DFT results

Task: estimate the GFN1-xTB (tight binding) result for 51R-carborundum.
Answer: calculated E_g^dir 3.014 eV
When SiC (cubic, F-43m) is measured, the smallest direct gap is 6.0 eV (300 K).

Task: estimate the GGA-PBE result for SnPbSTe in R3m (remark: doubtful: the gap is so narrow that the bands may be crossed or inverted).
Answer: calculated E_g^dir 0.125 eV

Q: What does GW (G0W0 from PBEsol) give for 4H diamond (C) in P63/mmc (+0.8% uniaxial strain along [0001])?
A: The calculated E_g^dir is 6.970 eV.
When unstrained C (diamond) is measured, the smallest direct gap is 7.3 eV (E0' transition).

Q: What does HSE06@PBE give for an atomically thin sheet of BiSb₅Te₉ (in-plane uniaxial ε = +1%, ⊥ shortest lattice translation)?
A: The calculated E_g^dir is 1.274 eV.

Q: What does LDA (VWN) give for rubidium silver bismuth chloride (Rb₂AgBiCl₆) in Fm3̄m?
A: The calculated E_g^dir is 2.625 eV.

Q: What does GW (G0W0 from LDA) give for cubic perovskite caesium cadmium chloride?
A: The calculated E_g^dir is 4.111 eV.
In the lab, CsCdCl3 (P63/mmc) shows an optical gap of 4.75 eV (optical absorption).

Q: What does GLLB-SC give for LiZnP in F-43m (+1% uniaxial strain along [001], other dimensions held)?
A: The calculated E_g^dir is 2.658 eV.

Q: What does HSE06@PBE give for CaMgOS in R3m (at 5 GPa)?
A: The calculated E_g^dir is 3.425 eV.

Task: estimate the GGA-PBE result for strontium hafnium sulfide (SrHfS₃) in Pm3̄m.
Answer: calculated E_g^dir 1.275 eV

Q: What does LDA give for WSSe in P3̄m1 (shear strain of +3% between the [11̄00] and [112̄0] directions)?
A: The calculated E_g^dir is 1.762 eV.
Experimentally, WSSe (alloy, P63/mmc) has an optical gap of 1.77 eV (1 layer, micro-photoluminescence peak).

Task: estimate the r²SCAN result for cubic perovskite yttrium monoaluminate.
Answer: calculated E_g^dir 4.040 eV

Task: estimate the r²SCAN result for Y₂ScInN₄ in C2/m.
Answer: calculated E_g^dir 1.814 eV

Task: estimate the HSE03 result for an atomically thin sheet of GaSbSeTe₂.
Answer: calculated E_g^dir 1.366 eV

Q: What does GGA-PBE give for iron(III) titanate (Fe₂TiO₅) in Cmc2₁ (under uniaxial strain of +1.5% in the [100] direction)?
A: The calculated E_g^dir is 0.669 eV.
In experiments on unstrained Fe2TiO5 (alloy, Cmcm), the smallest direct gap is 2.16 eV (diffuse reflectance).

Q: What does GGA-PBE give for an atomically thin sheet of BiPSeTe₂?
A: The calculated E_g^dir is 0.777 eV.

Q: What does GGA-PBE give for GaAl₄Sb₅ in Cm ((100) biaxial strain, ε = -2.4%)?
A: The calculated E_g^dir is 0.987 eV.
When Al0.8Ga0.2Sb (alloy, F-43m) is measured, the band gap is 1.49 eV (300 K, cast ingot, p-type 8.6e17 to 2.8e18 cm-3, optical).

Q: What does HSE06@PBE give for willemite-II trisilicon tetranitride?
A: The calculated E_g^dir is 5.678 eV.
Measurements on Si3N4 (c (cubic), Fd-3m) find a band gap of 4.8 eV.

Q: What does r²SCAN give for MgZn5O6 in P3m1 (+1% uniaxial strain along [1-100])?
A: The calculated E_g^dir is 1.466 eV.

Q: What does GGA-PBEsol give for P3-sodium cobalt oxide?
A: The calculated E_g^dir is 0.880 eV.

Q: What does PBE0 give for zinc-blende CdTe in F-43m (-2.4% uniaxial strain along [110])?
A: The calculated E_g^dir is 1.885 eV.
In the lab, unstrained CdTe (zinc blende, F-43m) shows a band gap of 1.5 eV.

Q: What does HSE06@PBE give for Ge₄N₄OS in Cm (under uniaxial strain of +1% in the [010] direction)?
A: The calculated E_g^dir is 4.146 eV.

Q: What does HSE06@PBE give for Hf₂ZrSiO₈ in Cm (pressurized to 10 GPa)?
A: The calculated E_g^dir is 5.564 eV.

Q: What does HSE06@PBE give for InGa₂AlP₄ in P4̄m2 (under uniaxial strain of +1.5% in the [001] direction)?
A: The calculated E_g^dir is 2.202 eV.

Task: estimate the GW (G0W0 from PBE) result for NaNbO3 in Amm2.
Answer: calculated E_g^dir 4.362 eV
In the lab, NaNbO3 (Pbcm) shows a smallest direct gap of 4.45 eV (295 K, spectroscopic ellipsometry).

Q: What does PBE+D3(BJ) give for ZrTiS₄ in P3̄m1 (remark: doubtful: the gap is so narrow that the bands may be crossed or inverted)?
A: The calculated E_g^dir is 0.311 eV.

Task: estimate the PBE0@PBE result for PbMgS₂ in R3m (pressurized to 6 GPa).
Answer: calculated E_g^dir 2.877 eV

Task: estimate the mBJ result for Mg3Zn5O8 in P3m1 (+1% uniaxial strain along [1-100]).
Answer: calculated E_g^dir 2.909 eV

Task: estimate the LDA result for tantalum(V) oxide (Ta₂O₅) in C2/m ((001) biaxial strain, ε = -1.5%).
Answer: calculated E_g^dir 2.022 eV
In experiments on unstrained Ta2O5 (Amm2), the band gap is 4.0 eV (powder, diffuse reflectance).

Task: estimate the GW (G0W0 from PBEsol) result for ScInN2 in R-3m (at 12 GPa).
Answer: calculated E_g^dir 3.903 eV

Task: estimate the GW (G0W0 from PBE) result for ScGa₃N₄ in P6̄m2 (pressurized to 4.5 GPa).
Answer: calculated E_g^dir 1.918 eV

Task: estimate the GGA-PBEsol result for Cd₄S₂SeTe in Cm (under uniaxial strain of +1.5% in the [010] direction).
Answer: calculated E_g^dir 0.452 eV

Task: estimate the GW (G0W0 from PBE) result for MgScSe₂I in I4̄m2.
Answer: calculated E_g^dir 3.222 eV